Calculated properties

PBEsol+SOC run on L21 AlCo2Ta finished: near-Fermi-level density of states (DOS, window half-width ≈ 0.2 eV) = 0.490 states/eV per atom, maximum atom-resolved spin moment = 0.951 Bohr magnetons, magnitude of the largest atomic orbital magnetic moment = 0.053 Bohr magnetons [expt.: ordered moment 0.75 μB (for Co)]
N12 run on Al3NiNb2 (R-3m, #166) finished: near-Fermi-level density of states (DOS, window half-width ≈ 0.2 eV) = 0.628 states/eV per atom
BEEF-vdW run on BiCu4Au5 (P3m1, #156) finished: near-Fermi-level density of states (DOS, window half-width ≈ 0.2 eV) = 0.347 states/eV per atom
PBEsol run on Sn7C (Pm, #6) finished: near-Fermi-level density of states (DOS, window half-width ≈ 0.2 eV) = 0.224 states/eV per atom
r2SCAN run on CdCuAgY3Al3 (P-6, #174) finished: near-Fermi-level density of states (DOS, window half-width ≈ 0.2 eV) = 0.456 states/eV per atom
PBEsol run on Au2Ni3Ti (Cmmm, #65), lattice parameters set to TiPd3Au2 values finished: near-Fermi-level density of states (DOS, window half-width ≈ 0.2 eV) = 0.653 states/eV per atom
BEEF-vdW run on Sn4Au2Ni (C2/m, #12) finished: near-Fermi-level density of states (DOS, window half-width ≈ 0.2 eV) = 0.389 states/eV per atom
HSE06 run on RuMn3Y2Si4 (P-4m2, #115) finished: near-Fermi-level density of states (DOS, window half-width ≈ 0.2 eV) = 0.331 states/eV per atom, DOS spin polarization near E_F = -32.38 %, maximum atom-resolved spin moment = 4.075 Bohr magnetons